DFT results

crystal  space group  system  functional  cell volume per atom [Å³/atom]  observed
Co6 Pd1  C2/m, no. 12  -1% biaxial strain in the (100) plane  MEAM (force field)  11.6  -
Ge6SeTe5  Cm  -2% biaxial strain in the (001) plane  SCAN  26.0  -
LiBe2SiGe  P4/nmm  -1.5% biaxial strain in the (001) plane  LDA  13.2  -
MnFe2CoNi8  P4/mmm  -1.5% uniaxial strain along [001]  PET-OMat-S (machine-learned potential)  11.1  -
Ba1 Si2 Zn2  Imm2, no. 44  -  PET-MAD-S 1.6 (machine-learned potential)  20.4  -
Te  Pbam, no. 55  at 4 GPa  PET-OMAD-S (machine-learned potential)  29.0  Te (P3121) at ambient pressure: volume = 33.94 Å³/atom (diffraction)
KF  Fm-3m  -  PBEsol  18.8  volume = 19.11 Å³/atom (diffraction)
Au1 Co1 Fe2  P4/mmm, no. 123  -1.5% biaxial strain in the (110) plane  PBE  13.1  -
RuCo2Si6  P-3m1  -  PBEsol  13.2  -
Cs1 F13 P4  I-4, no. 82  -  SevenNet-l3i5 (machine-learned potential)  17.6  -
Fe2 Ni1  I4/mmm, no. 139  at 3 GPa  PET-OMat-S (machine-learned potential)  11.2  -
rhombohedral AgBiSe2  R-3m  -  PBEsol  23.7  volume = 24.77 Å³/atom (diffraction)
Ba2 O6 Sn1 Ti1  P4/mmm, no. 123  +1% biaxial strain in the (001) plane  r2SCAN  13.7  -
ordered Ge0.5Si0.5O2  Cmmm, no. 65  at 4 GPa  SevenNet-l3i5 (machine-learned potential)  8.6  -
ordered HgSe0.4Te0.6  C2, no. 5  -3% biaxial strain in the (001) plane  Stillinger-Weber (force field)  30.5  -
ordered In0.25Al0.75  P-6m2, no. 187  -  PET-MAD-S 1.6 (machine-learned potential)  18.5  -
Ge1 Si2  Imm2, no. 44  +1.6% biaxial strain in the (001) plane  LDA  20.6  -
ordered Hg0.5Zn0.5S  Cm, no. 8  -0.8% biaxial strain in the (001) plane  Stillinger-Weber (force field)  22.2  -
Co2 Fe1 Pt4  R-3m, no. 166  -  PBEsol  13.5  -
Cd1 Mg1 Sc2 V2  Cmmm, no. 65  +1.6% biaxial strain in the (001) plane  PBEsol  18.9  -
Mg1 S3  Pmm2, no. 25  -  PET-OMat-S (machine-learned potential)  19.0  -
O6 Pb1 Sr1 Ti2  Imm2, no. 44  +1.5% uniaxial strain along [001]  PBE  12.8  -
beta-GaS  -  -  LDA  20.8  volume = 21.57 Å³/atom (diffraction)
Hg1 In2 Mg2 Pb1  Pm, no. 6  -2% biaxial strain in the (010) plane  PBEsol  23.5  -
Ga3 Se5 Te1 Tl3  Cm, no. 8  -  PBE+D3(BJ)  28.4  -
W3Mo3B2P2  Amm2  -2% biaxial strain in the (001) plane  PBEsol  12.4  -
W3MnCo4P4  Pm  +0.8% biaxial strain in the (010) plane  PBEsol  11.7  -
Bi1 Hf2 Li1 O6  P4/mmm, no. 123  -  PET-OMAD-S (machine-learned potential)  13.3  -
Co7 Cu1 Ta4  C2/m, no. 12  -  PBEsol  12.4  -
Ag1 Br1 Cl1 Na1  R3m, no. 160  -  r2SCAN  23.5  -
zinc-blende BP  -  -  r2SCAN+rVV10  11.6  volume = 11.77 Å³/atom (diffraction)
Co3 Si1 Ta2  P63/mmc, no. 194  -  PBE  12.8  -